Simulation summary

Compound  Space group  Case  Method  Remark  Calculated band gap [eV]  experiment
Cs₂ZnSnTeSe₃  Cm, no. 8  -  HSE06  -  2.39  -
CH₃N₃O₂S  P-1, no. 2  -  HSE06+D3  -  5.74  -
W6Si3C2N  P2  +1% biaxial strain in the (001) plane, other dimensions held  HSE06  -  0.00  -
YScGaN₃  Imm2, no. 44  at 10 gigapascals  HSE06  -  1.95  -
ordered MgCu₂Si₀.₅Ge₀.₅S₃Se  Cm, no. 8  at 5 gigapascals  DSH  -  2.80  -
CsMg2Cu2As3  Pmmm  at 1 GPa  AM05  -  0.00  -
Mg₂AgGaSeO₃  Cm, no. 8  -  evGW@r2SCAN  -  2.48  -
cadmium silicon phosphide  I-42d, no. 122  under uniaxial strain of -2.4% in the [110] direction  evGW0@PBEsol  -  1.98  unstrained CdSiP2 (I-42d): band gap = 2.2 eV
MnCo4MgAl2  Pmmm  -  HSE06  doubtful: the cell isn't fully relaxed  0.00  -
CuLi₂IrH₆  P-3m1, no. 164  -  LDA  -  0.66  -
NbRu3O8  C2/m  +1% biaxial strain in the (001) plane  r2SCAN  -  0.00  -
PrRhSi  P4/nmm, no. 129  -  HISS  -  0.00  -
CdSn₃O₄  I4mm, no. 107  -  DD-RSH-CAM  -  0.87  -
MnCo₃Fe₂Ni₂  P-4m2, no. 115  -  HSE12s  not the ground state  0.00  -
Sr₂MgAg₄Ga₃  P-4m2, no. 115  -  SCAN  -  0.00  -
ordered Mg₀.₁₂₅Hg₀.₈₇₅S₀.₅Se₀.₅  P3m1, no. 156  -  r2SCANh  -  0.20  -